Calculated properties

B1 lead telluride, -0.75% uniaxial strain along [111]
functional: GFN1-xTB (tight binding)
volume per atom: 30.1 Å³ per atom
experimental value: unstrained PbTe (Fm-3m): volume = 33.60 Å³/atom (diffraction)

strontium zirconium selenide in P6₃/mmc, hexagonal
functional: DFT-PBEsol
volume per atom: 26.2 Å³ per atom

PbHgSSe in P6₃mc, hexagonal
functional: DFT-r2SCAN
electron effective mass: 0.25 m₀

Ta₂TiC₃ in P-3m1, trigonal, -2.25% biaxial strain in the (11-20) plane
functional: DFT-r2SCAN
strain energy per atom: 24.35 meV per atom
average in-plane normal stress (+ tensile, − compressive): -16.34 GPa

NiFe2 in Fm-3m
functional: MACE-MPA-0 (machine-learned potential)
bulk modulus B: 119 GPa
experimental value: NiFe2 (alloy, Fm-3m): bulk modulus = 101.6 GPa (298 K, adiabatic)

InGaSc2N4 in P3m1
functional: DFT-PBE
mass per unit volume: 4.825 g/cm^3
avg. NN distance rNN: 2.065 Å
cell parameter a: 3.482 Å
c lattice constant: 10.83 Å
⟨d⟩ from the Sc site to its 4 NNs: 2.098 Å

Mg₅Se₂Te₃ in Cm, monoclinic
functional: DFT-PBE
hole effective mass mh* harmonically averaged over directions: 0.704 m₀

SnSi₄Ge₅ in I-4, tetragonal, +0.5% uniaxial strain along [001]
functional: DFT-r2SCAN
cell parameter a: 8.917 Å
c lattice constant: 5.684 Å
mass per unit volume: 4.367 g/cm^3
avg. NN distance rNN: 2.424 Å
shortest bond length from Si to its first coordination sphere: 2.400 Å
longest center-to-vertex distance in the Si coordination polyhedron: 2.423 Å